First-principles data

At the WC level, SnGe2Si13 (Cm) shows a theoretical gap between filled and empty levels of 0.148 eV. At the LDA level, the neutral point defect V_Ta (site 2 of 2) in LaAlTa2O8 (Cm, monoclinic) (48-atom cell, chemical potentials of the pure elements) (remark: doubtful: it includes the strain energy of another functional's geometry) shows a formation energy of 14.3 eV. According to EAM (force field), Co7Cu3 (Amm2, orthorhombic) has a shear modulus (Hill average) of 63.42 GPa, a Young's modulus (Hill average) of 168.1 GPa, a highest zone-centre vibration of the computed cell of 307.1 cm⁻¹, a Poisson's ratio (Hill average) of 0.325, a longitudinal speed of sound in a polycrystal of 5.264 km/s and a transverse speed of sound in a polycrystal of 2.679 km/s. At the BEEF-vdW level, Mg2YAs2 (P-3m1, trigonal) shows a density of states within about 0.2 eV of the Fermi level of 0.343 states/eV per atom. According to LDA, a neutral Zr vacancy in Zr2VCo3 (R-3m) (24-atom cell, from the pure elements) (remark: doubtful: it includes the strain energy of another functional's geometry) has a formation energy of 2.7 eV. At the evGW0@r²SCAN level, AgIn5Te8 (P-42m, tetragonal) shows a theoretical widest gap near the Fermi level of 1.127 eV and a theoretical gap between filled and empty levels of 1.127 eV. Measurements on it find a band gap of 1.11 eV (optical). At the PET-MAD-S 1.6+D3(BJ) (machine-learned potential) level, Si substituting for Ga (next to 4 Sb) in Ga3AlAsSb3 (Pmm2) (1 in 12) shows a substitution energy of 0.9 eV. According to r2SCAN, the point defect Ce_Al in Rh2O3(II)-type Al2O3 (1 in every 16 substituted) has a theoretical widest gap near the Fermi level of 4.342 eV and a theoretical gap between filled and empty levels of 1.119 eV. As measured, undoped Al2O3 (phase not stated) has a band gap of 9.0 eV. According to TASK, a nanosheet of LaI3 (Cmcm, orthorhombic) (3L) has an ionization potential of 6.3 eV. At the HISS level, LaNiGe (P63/mmc, hexagonal) shows a theoretical band gap of 0.0 eV. According to PBEsol, Pd4Pt4In (I4/mmm, tetragonal) has a formation energy of -0.2 eV per atom. At the vdW-DF2 level, Sr2MgIn2 (P4/mbm, tetragonal) shows a theoretical band gap of 0.0 eV. According to MACE-MPA-0 (machine-learned potential), the point defect I_Te in Hf5Te4 (I4/m, tetragonal) (1 in every 12 substituted) has a substitution energy of 1.1 eV. At the LDA level, Cs2AuAs (Cmcm, orthorhombic) shows a formation energy of -0.5 eV per atom. At the r2SCAN level, the point defect Li_Ir in Mo3Ir (Pm-3n, cubic) (1 in every 8 substituted) shows a density of states within about 0.4 eV of the Fermi level of 0.967 states/eV per atom. At the rMS-RPBEl level, BaRuV2O8 (P-3m1, trigonal) shows a density of states within about 0.4 eV of the Fermi level of 0.222 states/eV per atom, a spin polarisation near the Fermi level of -86.90 % and a largest spin moment on one atom of 1.373 μB. According to GAM, the neutral point defect V_Zn in a sheet of YZnPS (32-atom simulation cell) (remark: doubtful) has a work function of 6.4 eV. At the LDA level, the (110) surface of MnGa2O4 (C2/m) (11.5 Å film) (remark: not the ground state) shows an electron affinity of 4.5 eV. According to PBEsol, Ta2Nb2CrC5 (R-3m, rhombohedral) has a density of states within about 0.4 eV of the Fermi level of 0.417 states/eV per atom, a spin polarisation near the Fermi level of 21.04 % and a largest spin moment on one atom of 1.601 μB. At the vdW-DF-cx level, the point defect Li_Cu in chalcopyrite CuGaTe2 (1 in every 8 substituted) shows a theoretical widest gap near the Fermi level of 0.519 eV and a theoretical gap between filled and empty levels of 0.519 eV. As measured, undoped CuGaTe2 (chalcopyrite, I-42d) has a band gap of 1.23 eV. According to r²SCAN-L, the neutral point defect V_Rh in Ti2RhC (R-3m, rhombohedral) (28-atom simulation cell) has a density of states within about 0.4 eV of the Fermi level of 0.674 states/eV per atom. At the r2SCAN level, ordered CaGa3Si0.5Ge0.5 (Amm2, orthorhombic) shows a volume of 20 Å³ per atom. According to PBEsol, the neutral point defect Li_i in CsLaPbF6 (P3, trigonal) (27-atom simulation cell) has a net spin moment of the cell of 1 μB and a largest spin moment on one atom of 0.123 μB. At the r2SCAN level, a (100)-oriented Pd5Cu2Sb surface (I4/mmm, tetragonal) (8.1 Å slab) shows a density of states within about 0.2 eV of the Fermi level of 0.460 states/eV per atom.